{"compound": "Ga4Al2P5As", "space_group": "Pmm2, No. 25", "method": "PBE0@PBE", "computed VBM–CBM gap [eV]": 2.75}
{"compound": "Ge5SnN8", "space_group": "I-4, No. 82", "method": "GLLB-SC", "electron band mass [m_e]": 0.20}
{"compound": "La3BiO4Cl4", "space_group": "I4mm, No. 107", "method": "DFT-r2SCAN", "atomic volume [Å³/atom]": 19.4}
{"compound": "HfZr2Ta3N6", "space_group": "Pmm2, No. 25", "system": "under biaxial strain of +1% in the (010) plane", "method": "PET-MAD-S 1.6 (machine-learned potential)", "atomic volume [Å³/atom]": 11.5}
{"compound": "BiFeO3", "space_group": "R3m", "system": "at 16 GPa", "measured": "BiFeO3 (perovskite): saturation moment per atom 0.01 μB (in a saturating field, 5 K, weak ferromagnetism of canted antiferromagnet, epitaxial film, SQUID magnetometry)", "method": "DFT-r2SCAN", "magnetization M [μB per atom]": 0.69}
{"compound": "platinum ditelluride", "system": "freestanding sheet", "method": "DFT-PBEsol", "mean nearest-neighbour distance [Å]": 2.684, "thickness excluding van der Waals radii [Å]": 2.772, "cell length a [Å]": 3.980, "average Te-site bond length (3 nearest neighbors) [Å]": 2.684}
{"compound": "wurtzite SiGe", "space_group": "P63mc, No. 186", "system": "-1.5% uniaxial deformation along [1-100]", "method": "Tersoff (force field)", "lowest zone-center optical phonon frequency (negative if imaginary) [1/cm]": 126.7}
{"compound": "Ge2TaSbTe5", "space_group": "P3m1, No. 156", "method": "DFT (LDA)", "density of electronic states g(E) within roughly 0.2 eV on either side of the Fermi level [states/eV per atom]": 0.603}
{"compound": "dimanganese antimonide", "space_group": "P4/nmm, No. 129", "system": "AFM, alternating (100) planes", "measured": "Mn2Sb (Cu2Sb type, P4/nmm): ordered moment 2.13 μB (for Mn, site M(I))", "method": "LAK", "density of electronic states g(E) within roughly 0.2 eV on either side of the Fermi level [states/eV per atom]": 0.575, "largest on-site spin moment [Bohr magnetons]": 3.416}
{"compound": "WMoN2", "space_group": "P63/mmc, No. 194", "system": "-1.5% uniaxial deformation along [0001]", "method": "PET-OMat-S (machine-learned potential)", "atomic volume [Å³/atom]": 10.1}
{"compound": "GeSi3O8", "space_group": "C2", "system": "-1% uniaxial strain along [001]", "method": "B3LYP", "computed E_g (direct) [eV]": 6.943}
{"compound": "sodium tetrasulfide", "space_group": "P63/mmc, No. 194", "method": "vdW-DF-C09", "remark": "doubtful: it includes the strain energy of another functional's geometry", "ΔE relative to I-42d [meV atom⁻¹]": 753.0}
{"compound": "Li2CrCoP2", "space_group": "P-4m2", "method": "PET-OMat-S (machine-learned potential)", "atomic volume [Å³/atom]": 13.9}
{"compound": "cobalt", "space_group": "Fd-3m, No. 227", "measured": "Co (phase not stated): saturation moment per atom 1.72 μB (saturation moment)", "method": "DFT (LDA)", "remark": "doubtful", "magnetization M [μB per atom]": 1.49}
{"compound": "CaTaO3", "space_group": "Pm-3m, No. 221", "method": "SevenNet-l3i5 (machine-learned potential)", "polycrystalline shear modulus in the Voigt-Reuss-Hill approximation [GPa]": 52.47, "Hill Young's modulus E_H [GPa]": 144.6, "C11 [GPa]": 394.3, "C12 [GPa]": 98.97, "C44 [GPa]": 21.66, "Poisson's ratio (Hill)": 0.378}
{"compound": "Sr2ZrSnO6", "space_group": "P4mm, No. 99", "method": "rigid-ion Morse (force field)", "atomic volume [Å³/atom]": 14.0}
{"compound": "Y2Si3P4O3", "space_group": "P-421m", "method": "DFT-PBE", "formation energy from the elements [eV atom⁻¹]": -1.48}
{"compound": "boron nitride", "space_group": "P-6m2, No. 187", "system": "under biaxial strain of -0.8% in the (0001) plane", "measured": "unstrained BN (hexagonal, P63/mmc): highest zone-centre phonon 1370 cm⁻¹ (Lorentz oscillator parameters from literature infrared data)", "method": "r2SCAN+rVV10", "remark": "without LO-TO splitting", "highest phonon wavenumber at q = 0 (without LO–TO splitting) [1/cm]": 1412}
{"compound": "LuPb2TaO6", "space_group": "R3, No. 146", "method": "DFT-PBEsol", "C13 [GPa]": 75.70, "C33 [GPa]": 113.3, "C44 [GPa]": 41.14, "Poisson's ratio (Hill)": 0.338, "longitudinal wave velocity of the polycrystalline aggregate [km s⁻¹]": 4.121, "isotropic aggregate V_S [km s⁻¹]": 2.040}
{"compound": "HgZnSeTe", "space_group": "R3m, No. 160", "system": "under biaxial strain of -2% in the (10-10) plane", "method": "SevenNet-l3i5 (machine-learned potential)", "lowest zone-center optical phonon frequency (negative if imaginary) [1/cm]": 26.52}
{"compound": "KNbS3", "space_group": "R3m", "method": "DFT-PBEsol", "atomic volume [Å³/atom]": 22.9}
{"compound": "AgAl", "space_group": "Pmmn, No. 59", "system": "under biaxial strain of +1.2% in the (010) plane", "method": "DFT-PBE", "lowest zone-center optical phonon frequency (negative if imaginary) [1/cm]": 92.24}
{"compound": "NbWAl10", "space_group": "P312", "method": "rVV10", "remark": "doubtful", "density of electronic states g(E) within roughly 0.4 eV on either side of the Fermi level [states/eV per atom]": 0.292}
{"compound": "Sc3Ga2N5", "space_group": "I4/mmm, No. 139", "system": "under biaxial strain of -2.4% in the (001) plane", "method": "DFT-PBE", "avg. in-plane stress (+ = tension) [GPa]": -9.879}